1. ScHfSb (P4/nmm): HSE06 computed energy band gap 0.00 eV
2. YZr2N3 (I4/mmm): r2SCAN+SOC near-Fermi-level density of states (DOS, window half-width ≈ 0.2 eV) 0.260 states/eV per atom
3. copper germanium selenide (Cu$_{2}$GeSe$_{3}$) (Cc): HSE06 (remark: doubtful: the result may owe much to the strain of another method's geometry) computed energy band gap 0.50 eV [observed: band gap = 0.81 eV (300 K, optical absorption edge)]
4. trigonal silver fulminate (AgNCO) (R-3), at 4 GPa: PBEsol wavenumber of the lowest-lying optical phonon at the Brillouin zone centre (negative if imaginary) 18.94 cm^-1, relative permittivity ε$_{r}$ (electronic contribution, averaged over directions) 4.308, orientationally averaged refractive index in the long-wavelength limit 2.076, birefringence n$_{∥}$ − n$_{⊥}$ relative to the optic axis 0.451
5. Zr$_{2}$VB$_{4}$ (Immm): PET-OMAD-S (machine-learned potential) (remark: without LO-TO splitting) maximum zone-center phonon frequency (no LO-TO splitting) 898 cm^-1
6. Ba$_{6}$HfO$_{8}$ (Fm$\bar{3}$m), 1 GPa: PET-MAD-S 1.6 (machine-learned potential) volume 20.4 Å³ per atom
7. K$_{3}$InBr$_{4}$ (I4/mmm), +2.4% isotropic strain within the (001) plane: DSH computed minimum direct band gap 4.571 eV
8. CuAgAl2C2O2Cl8 (P1): HSE06+D3(BJ) computed energy band gap 5.41 eV
9. CaLa2Te3 (P-3m1): OFR2 computed energy band gap 0.00 eV
10. BiAsSe (C2/m), 0.5 GPa: r2SCAN+D3(BJ) wavenumber of the lowest-lying optical phonon at the Brillouin zone centre (negative if imaginary) -30.22 cm^-1
11. TaPd (P4/nmm), -3% isotropic strain within the (001) plane: HISS (remark: without LO-TO splitting) maximum zone-center phonon frequency (no LO-TO splitting) 226 cm^-1
12. Ba$_{2}$Mn$_{2}$FeCoP$_{4}$ (C222), 9 GPa: r²SCAN near-Fermi-level density of states (DOS, window half-width ≈ 0.2 eV) 0.619 states/eV per atom